| Crystal | Symmetry | Case | observed | Functional | Remark | Result |
|---|---|---|---|---|---|---|
| PrClF2 | P21/m | ion: F, by: vacancy, directions: 1 | - | r²SCAN (on a learned potential's structures, which DFT didn't relax again where its forces were small, with any size correction from that potential's own relaxations) | - | migration barrier for F by vacancies along the easiest path 0.08 eV |
| calcium titanium nitride CaTi₂N₃ | P-3m1, No. 164 | - | - | r²SCAN+rVV10 | - | calculated band gap 0.00 eV |
| BeGaAlGeN4 | I-4 | - | - | r²SCAN | - | mean linear thermal expansion at 300 K in the full quasi-harmonic approximation by r2SCAN 3.8 10⁻⁶/K; share of the positive part of the expansion at 300 K that modes with a negative Grüneisen parameter cancel, by r2SCAN 1 % |
| sodium lanthanum niobium oxide Na₂LaNbO₅ | P4/nmm, No. 129 | - | - | r²SCAN | - | net moment 0.00 μB/atom |
| intermetallic MgPt₂Ga | I4/mmm, No. 139 | - | - | r²SCAN | - | volume 14.9 Å³/atom |
| CrSi2-type Sn₂Hf | - | - | - | HSE | - | energy of formation -0.31 eV/atom |
| (111)-oriented intermetallic MnCu₇ surface | Fm-3m, No. 225 | - | - | r²SCAN | on the Cu side of (111), next to Cu | barrier to splitting gaseous H2 in r2SCAN 0.28 eV; energy of H2's fragments side by side in r2SCAN -0.38 eV; transition-state energy for splitting H2 in r2SCAN 0.28 eV |
| Sc9Zr4Re23 | P31m | (0001) surface | - | r²SCAN | - | surface energy 2.58 J/m2 |
| (131)-oriented Al₂In₁₂MnMgLiAs₁₆ surface | Fmm2, No. 42 | - | - | r²SCAN+rVV10 | - | surface energy 0.87 J/m2 |
| yttrium indium nitride YIn₁₅N₁₆ | I-43m, No. 217 | - | - | HSE | - | calculated band gap with spin-orbit coupling 0.80 eV |
| intermetallic Zr₆AgAu₂ | Fmmm, No. 69 | - | - | GGA-PBEsol | - | bulk modulus 125 GPa |
| IrPS | P213 | (110) surface | - | r²SCAN+rVV10 | - | surface energy 2.39 J/m2 |
| tin selenide SnSe₂ | I-42d, No. 122 | - | SnSe2 (P-3m1): formation enthalpy = -120 kJ/mol (298 K, thermochemical tables) | r²SCAN+rVV10 | - | energy of formation -0.38 eV/atom |
| gold titanium nitride Au₂Ti₄N₃ | P-3m1, No. 164 | - | - | r²SCAN, quasi-harmonic to first order | - | thermal expansion along c at 300 K by r2SCAN 8.0 10⁻⁶/K |
| BaZrSb2 | I-42d | (101) surface | - | r²SCAN+rVV10 | perhaps lowered by a distortion | surface energy 0.45 J/m2 |
| neodymium iron silicide NdFe₂Si₂ | I4/mmm, No. 139 | - | - | r²SCAN | 4f moments left out | net moment 1.02 μB/atom |
| diamond cubic Si | Fd-3m | - | - | r²SCAN | - | energy of formation 0.00 eV/atom |
| lead lanthanum oxide Pb₂La₂O₇ | Fd-3m, No. 227 | - | - | r²SCAN | - | net moment 0.00 μB/atom |
| CuCs₂SbSe₄ | Fddd, No. 70 | - | - | r²SCAN+rVV10 | - | mean surface energy of the equilibrium shape 0.26 J/m²; share of the equilibrium shape on its main form of face 40 %; flatness of the equilibrium shape 1.07; elongation of the equilibrium shape 1.86; sphericity of the equilibrium shape 0.88; formation energy of a 5 nm particle -0.681 eV per atom |
| silver copper gallium sulfide Ag₂CuGaS₄ | I-42m, No. 121 | - | - | r²SCAN | - | bulk modulus 72 GPa |
| lithium zirconium niobium nitride LiZrNbN₃ | Cmcm, No. 63 | - | - | GGA-PBEsol | - | bulk modulus 228 GPa |
| Cr3Ta9S16 | P-3m1 | - | - | HSE | - | calculated band gap 0.00 eV |
| m-ZrLi₂O₃ | - | - | formation enthalpy = -1757.3 kJ/mol (298 K) | r²SCAN | - | energy of formation -2.96 eV/atom |
| intermetallic CaRhSn₂ | Cmcm, No. 63 | neutral vacancy on the Ca sublattice, μ_Ca at the Ca-rich limit | - | r²SCAN | - | defect formation energy 2.58 eV |
| intermetallic Ti₄CuAu₃ | Pmm2, No. 25 | - | - | r²SCAN | - | largest atomic moment 0.92 μB; magnetisation 0.00 T; size of the spin polarisation at Fermi level 0.00 %; lead of parallel spins over the best other order -9 meV per magnetic atom |
| copper thorium niobium oxide CuTh₂Nb₃O₁₂ | C2/c, No. 15 | - | - | r²SCAN | - | density 7.03 g/cm³; energy above competing phases 56 meV/atom; cohesive energy 6.92 eV/atom |
| K3ScBr6 | C2/c | - | - | r²SCAN+rVV10 | - | energy of formation -1.98 eV/atom |
| thorium titanium oxide ThTiO₄ | I4₁/a, No. 88 | gap: HSE06, wavelength: 589, thickness: 500 | - | r²SCAN with independent particles and HSE06's gap | - | spread of the onset of absorption between polarisations 0.06 eV; absorption coefficient at 589 nm 0.00 per μm; limiting solar efficiency of a film 500 nm thick 0.0 %; electronic permittivity by independent particles 4.41; Abbe number 35.2 |
| Th₂CBr | R-3m, No. 166 | - | - | r²SCAN+rVV10 | - | bulk modulus 80 GPa |
| YCaSi₂Te₆ | P-1, No. 2 | - | - | r²SCAN+rVV10 | - | density 5.18 g/cm³; energy above competing phases 79 meV/atom; cohesive energy 3.91 eV/atom; states at Fermi level 0.43 per eV per atom |
| CsBaBiTeO6 | F-43m | - | - | r²SCAN | - | binding energy of a hydrogen-like donor 3.02 meV; orbital radius of a hydrogen-like donor 56.0 Å; static permittivity that screens a point charge 43.2 |
| ordered Ge₀.₁₂₅Si₀.₈₇₅C | P3m1, No. 156 | - | - | r²SCAN+rVV10 | - | net moment 0.00 μB/atom |